DFT results

FeCoPt$_6$ (Fm$\bar{3}$m, #225), 1 + 1 superlattice by rVV10 => average volume per atom 15.2 Å3/atom
TaWN (P4/nmm, #129) by PET-OMat-S (machine-learned potential) => average volume per atom 12.7 Å3/atom
Ti$_4$Ag (I4/mmm, #139) by r2SCAN => average volume per atom 17.2 Å3/atom
D019 Ti3Sn (P63/mmc) by PBEsol => average volume per atom 17.3 Å3/atom
cubic monocalcium silicate perovskite by LDA => average volume per atom 8.8 Å3/atom [experiment: CaSiO3 (P-1): volume 12.56 Å³/atom (diffraction)]
CoPdPt$_6$Si$_2$Ge$_2$ (P1, #1), 2 + 2 superlattice by PBEsol => average volume per atom 14.4 Å3/atom
SrPd$_2$Al (Pmmn, #59) by PBEsol => average volume per atom 21.6 Å3/atom
MnFe$_2$Si (P4/mmm, #123) by PBEsol => average volume per atom 10.9 Å3/atom [experiment: MnFe2Si (Fm-3m): volume 10.92 Å³/atom (diffraction)]
Au$_3$GaTe$_4$ (I$\bar{4}$2m, #121) by PBEsol => average volume per atom 29.3 Å3/atom
In$_2$Cu$_5$Ir$_5$ (P2/m, #10), 1 + 1 superlattice by MACE-MPA-0 (machine-learned potential) => average volume per atom 14.7 Å3/atom
HfZrZnN (Amm2, #38), 1 + 1 superlattice by r2SCAN => average volume per atom 15.3 Å3/atom
MoSi (Pnma, #62) by HSE06 => average volume per atom 14.8 Å3/atom